We ran SevenNet-0 (machine-learned potential) on LaRuSi (P4/nmm) (-4.5% biaxial strain in the (001) plane) (remark: without LO-TO splitting) and found that its highest zone-center phonon frequency is 334 cm⁻¹.
We ran rigid-ion Morse (force field) on MgZnO2 (Pmc21) (+0.8% uniaxial strain along [100]) (remark: without LO-TO splitting) and found that its highest zone-center phonon frequency is 639 cm⁻¹.
We ran PET-OMat-S (machine-learned potential) on sodium bismuth sulfide (NaBiS2) (P4/mmm) (remark: without LO-TO splitting) and found that its highest zone-center phonon frequency is 254 cm⁻¹.
When BaPd2PSb (P4mm) is calculated with MACE-MPA-0 (machine-learned potential) (remark: without LO-TO splitting), the highest zone-center phonon frequency is 230 cm⁻¹.
In experiments on SnS2 (P-3m1), the highest zone-centre phonon is 339 cm⁻¹ (single crystal, room-temperature far-infrared reflectivity). We ran PBE+D3(BJ) on 4H-tin disulfide (P6_3mc) (remark: without LO-TO splitting) and found that its highest zone-center phonon frequency is 347 cm⁻¹.
We ran SevenNet-l3i5 (machine-learned potential) on CrMnS2 (P4/mmm) (remark: without LO-TO splitting) and found that its highest zone-center phonon frequency is 248 cm⁻¹.
We ran DFT (PBE) on AuCuSb2 (P-3m1) (remark: without LO-TO splitting) and found that its highest zone-center phonon frequency is 183 cm⁻¹.
When Ga7N2P5 (R3m) is calculated with PET-OMat-S (machine-learned potential) (remark: without LO-TO splitting), the highest zone-center phonon frequency is 582 cm⁻¹.
We ran PET-OMat-S (machine-learned potential) on In2PSb (C222) (remark: without LO-TO splitting) and found that its highest zone-center phonon frequency is 180 cm⁻¹.
We ran DFT (PBEsol) on Y2TaNbO8 (C2) (uniaxial ε_[001] = +1.5%, ε_⊥ = 0) (remark: without LO-TO splitting) and found that its highest zone-center phonon frequency is 793 cm⁻¹.
We ran PET-OMat-S (machine-learned potential) on platinum dialuminide (PtAl2) (I4/mmm) (biaxially strained by -1% in the (001) plane) (remark: without LO-TO splitting) and found that its highest zone-center phonon frequency is 425 cm⁻¹.
We ran PET-MAD-S 1.6 (machine-learned potential) on Sb5As3 (Cm) (remark: doubtful: it relaxed to a cell whose proportions differ from the given one's by over 8%; without LO-TO splitting) and found that its highest zone-center phonon frequency is 217 cm⁻¹.
We ran PET-OMat-S (machine-learned potential) on Al2NP (R3m) (uniaxial ε_[1-100] = +1.6%, ε_⊥ = 0) (remark: without LO-TO splitting) and found that its highest zone-center phonon frequency is 624 cm⁻¹.
When LaB6 (Pm-3m) is measured, the highest zone-centre phonon is 1234 cm⁻¹ (powder, Raman scattering). We ran PET-MAD-S 1.6 (machine-learned potential) on LaB6 (Pm-3m) (remark: without LO-TO splitting) and found that its highest zone-center phonon frequency is 1032 cm⁻¹.
We ran DFT (r2SCAN) on RuCoAl2 (P4/mmm) (strained +6.75% in shear between [110] and [001]) (remark: without LO-TO splitting) and found that its highest zone-center phonon frequency is 404 cm⁻¹.
When a 2D sheet of tungsten dioxide (WO2) is calculated with revPBE (remark: without LO-TO splitting), the highest zone-center phonon frequency is 693 cm⁻¹.
When PbZrO2Se (P4/mmm) (at a pressure of 5 GPa) is calculated with DFT (PBE) (remark: without LO-TO splitting), the highest zone-center phonon frequency is 426 cm⁻¹.
When GaAl2 (P-3m1) (+3% [0001] uniaxial strain) is calculated with DFT (PBEsol) (remark: without LO-TO splitting), the highest zone-center phonon frequency is 242 cm⁻¹.
When PbTaGe2 (Pmm2) is calculated with DFT (PBEsol) (remark: without LO-TO splitting), the highest zone-center phonon frequency is 255 cm⁻¹.
When Ga6AlSb7 (R3m) is calculated with PET-OMat-S (machine-learned potential) (remark: without LO-TO splitting), the highest zone-center phonon frequency is 313 cm⁻¹.
We ran Stillinger-Weber (force field) on Zn2SSe (P3m1) (biaxially strained by +1% in the (0001) plane) (remark: without LO-TO splitting) and found that its highest zone-center phonon frequency is 441 cm⁻¹.
When antiperovskite La3InN (biaxially strained by -2% in the (001) plane) is calculated with optB88-vdW (remark: doubtful: the pseudopotential, basis or grid may have caused an error; without LO-TO splitting), the highest zone-center phonon frequency is 338 cm⁻¹.
Measurements on Li2O (antifluorite, Fm-3m) find a highest zone-centre phonon of 520 cm⁻¹ (powder, Raman spectroscopy). We ran rigid-ion Morse (force field) on lithium oxide (Li2O) (Pn-3m) (remark: without LO-TO splitting) and found that its highest zone-center phonon frequency is 966 cm⁻¹.
When CTi2O6 (C2) is calculated with MACE-MPA-0+D3(BJ) (machine-learned potential) (remark: without LO-TO splitting), the highest zone-center phonon frequency is 947 cm⁻¹.
When HgZnS2 (P3m1) (biaxially strained by -1% in the (10-10) plane) is calculated with PBE+D3(BJ) (remark: without LO-TO splitting), the highest zone-center phonon frequency is 336 cm⁻¹.
In experiments on unstrained ZrTiO4 (zirconium titanate, Zr/Ti disordered, Pbcn), the highest zone-centre phonon is 790 cm⁻¹ (powder, Raman spectroscopy). We ran PET-OMAD-S (machine-learned potential) on zirconium titanate (ZrTiO4) (Cmmm) (biaxially strained by +1.6% in the (100) plane) (remark: without LO-TO splitting) and found that its highest zone-center phonon frequency is 751 cm⁻¹.
We ran DFT (PBEsol) on Ca2InSbO6 (P4/mmm) (remark: without LO-TO splitting) and found that its highest zone-center phonon frequency is 790 cm⁻¹.
We ran PET-MAD-S 1.6 (machine-learned potential) on RuNbN2 (P4/mmm) (remark: without LO-TO splitting) and found that its highest zone-center phonon frequency is 420 cm⁻¹.
When TaWCN (P4/mmm) is calculated with PET-OMat-S (machine-learned potential) (remark: without LO-TO splitting), the highest zone-center phonon frequency is 555 cm⁻¹.
We ran DFT (PBE) on Al4P3As (Amm2) (biaxially strained by +2% in the (001) plane) (remark: without LO-TO splitting) and found that its highest zone-center phonon frequency is 407 cm⁻¹.
When ZnCdAl (P4mm) is calculated with SevenNet-0 (machine-learned potential) (remark: without LO-TO splitting), the highest zone-center phonon frequency is 228 cm⁻¹.
We ran PBE+D3(BJ) on In3GaSe4 (Cm) (+3.6% uniaxial strain along [010], other dimensions held) (remark: without LO-TO splitting) and found that its highest zone-center phonon frequency is 245 cm⁻¹.